Calculated properties

orthorhombic HfSi₂ (space group Fddd)
functional: PET-MAD-S 1.6 (machine-learned potential)
volume: 16.0 Å³ per atom
observed: HfSi2 (Cmcm): volume = 16.23 Å³/atom (diffraction)